Simulation summary

According to PET-OMat-S (machine-learned potential), In3Ga4AlAs8 [Pm] (+1% biaxial strain in the (001) plane) has a cell volume per atom of 26.2 Å3/atom. According to MACE-MPA-0 (machine-learned potential), MgMn2O4 [Fddd] (remark: doubtful) has a cell volume per atom of 11.6 Å3/atom. Experimentally, MgMn2O4 (I41/amd) has a volume of 10.88 Å³/atom (diffraction). According to r2SCAN meta-GGA, α-Ta2C [P-3m1] (-1.5% biaxial strain in the (0001) plane) has a lowest zone-center optical phonon frequency (negative if imaginary) of 125.0 1/cm. According to MS2, delta′-NbN has a theoretical band gap E_g of 0.00 eV. Experimentally, NbN (phase not stated) has a band gap of 0 eV (a metal, no gap). According to vdW-DF-C09, MgPb2Se2Te [P-3m1] (remark: without LO-TO splitting) has a highest-frequency Γ mode without LO–TO splitting of 235 1/cm. At the optB88-vdW level, ScYGa2N4 (scandium yttrium gallium nitride) [R3m] shows a direction-averaged hole mass m_h (harmonic mean) of 0.490 m0. According to DFT (PBEsol), MoVGeSi3 [Amm2] has a cell volume per atom of 13.4 Å3/atom. At the DFT (PBEsol) level, In2Sb2PAs3 [Pmm2] (+2.25% shear strain between [010] and [001]) shows an energy difference ΔE with respect to the unstrained lattice of 0.368 meV atom⁻¹ and a shear component of the stress tensor of 0.190 GPa. According to GFN1-xTB (tight binding), B2NP [P3m1] (+1% uniaxial strain along [1-100], other dimensions held) (remark: without LO-TO splitting) has a highest-frequency Γ mode without LO–TO splitting of 929 1/cm. According to vdW-DF-cx, CrFeO3 (chromium iron oxide) [R3c] has a max. atomic spin moment m_s of 3.587 Bohr magnetons. According to r2SCAN meta-GGA, SnC (tin carbide) [P6_3mc] (+2% biaxial strain in the (0001) plane) has an out-of-plane strain ε_⊥ for the (0001) orientation of -0.663 %. At the BLYP level, AsGa2AlP4 [P-4m2] shows a cell volume per atom of 23.7 Å3/atom. At the DFT (PBE) level, a sheet of Mo2SSe3 (+3% uniaxial strain along a shortest lattice vector) (remark: doubtful) shows an electron affinity of 3.99 eV. According to PET-OMat-S (machine-learned potential), intermetallic TiLi2Al [Fm-3m] has a shear modulus (VRH average) of 39.16 GPa, a modulus of elasticity (Hill average) of 94.10 GPa, an elastic stiffness constant C11 of 75.44 GPa, an elastic stiffness constant C12 of 41.08 GPa, an elastic stiffness constant C44 of 67.31 GPa and a ν_H of 0.202. At the GW (G0W0 from PBEsol) level, HfOS [P-4m2] shows a theoretical band gap E_g of 2.84 eV. According to r2SCAN meta-GGA, GaAlO3 (gallium aluminum oxide) [R3c] (+1% biaxial strain in the (0001) plane) has an electron band mass of 0.35 m0. At the GW (G0W0 from PBE) level, ScAlN2 [P4/mmm] (+1% uniaxial strain along [100]) shows a theoretical E_g^dir of 1.726 eV. According to SevenNet-0 (machine-learned potential), zinc-blende GaAs [F-43m] (+1% biaxial strain in the (001) plane) has an energy difference ΔE with respect to the unstrained lattice of 1.219 meV atom⁻¹ and an average in-plane stress (tensile positive) of 0.817 GPa. At the DFT (PBE) level, FeRhNi2 [Pmm2] (on the lattice of FeCoNi2) shows a magnetic moment per atom of 1.14 μB per atom. At the PBE0@PBE level, Sn2Ge2SeS2Te [Pm] shows a theoretical band gap E_g of 1.30 eV. According to DFT (PBEsol), PdIn2Zn [Pmm2] (on the lattice of PdCd2Zn) has an average DOS within approximately ±0.2 eV of the Fermi level of 0.298 states/eV per atom and an avg. Fermi velocity v_F of 7.520 10⁵ m/s. At the DFT (PBEsol) level, intermetallic CuSn4 [Ccce] (+3% biaxial strain in the (010) plane) (remark: doubtful: the k-mesh, or the interpolation on it, may be too coarse) shows a unit-cell parameter b of 11.35 Å, a theoretical density of 7.523 g/cc, a mean nearest-neighbour distance of 2.764 Å, a minimum distance from Cu to its nearest neighbors of 2.764 Å, a largest Cu–ligand distance in the first coordination shell of 2.819 Å and an out-of-plane strain ε_⊥ for the (010) orientation of -4.000 %. According to PBE0@PBE, zinc-blende BeS (-1% uniaxial strain along [001]) has a theoretical band gap E_g of 4.68 eV. Experimentally, unstrained BeS (F-43m) has a band gap of 5.5 eV. At the revTPSS level, Ir6AgNi [P-6m2] (remark: doubtful: it includes the strain energy of another functional's geometry) shows a formation energy of 0.35 eV atom⁻¹. At the DFT (PBEsol) level, In4AlP5 [R3m] shows a direction-averaged hole mass m_h (harmonic mean) of 0.172 m0. At the PET-MAD-S 1.6 (machine-learned potential) level, AlGaAsSb [R3m] (-2% biaxial strain in the (10-10) plane) shows an energy difference ΔE with respect to the unstrained lattice of 7.553 meV atom⁻¹ and an average in-plane stress (tensile positive) of -2.446 GPa. According to PET-OMat-S (machine-learned potential), ZnGa2Te4 (zinc gallium telluride) [Ama2] has a cell volume per atom of 31.8 Å3/atom. According to r2SCAN meta-GGA, rock-salt ScS [Fm-3m] has a cell parameter a of 5.217 Å, a theoretical density of 3.602 g/cc, a mean nearest-neighbour distance of 2.609 Å, a minimum distance from S to its nearest neighbors of 2.609 Å and a largest S–ligand distance in the first coordination shell of 2.609 Å. In the lab, it shows a = 5.192 Å (Guinier powder X-ray diffraction) and a density of 3.66 g/cm³ (NaCl type, 298 K). At the vdW-DF-cx level, ScSbSeTe2 [R3m] (-2% biaxial strain in the (0001) plane) (remark: doubtful) shows an average DOS within approximately ±0.2 eV of the Fermi level of 0.032 states/eV per atom. At the DFT (PBE) level, LiH2OCl [Cmcm] (-0.75% biaxial strain in the (100) plane) (remark: without LO-TO splitting) shows a highest-frequency Γ mode without LO–TO splitting of 3374 1/cm. According to DFT (PBEsol), ZnCaGeSb2 [P-6m2] has a cell volume per atom of 28.0 Å3/atom. According to MACE-MPA-0 (machine-learned potential), Zn3Cd2SeTe4 [R3m] (-1.6% uniaxial strain along [1-100]) has a cell volume per atom of 31.0 Å3/atom.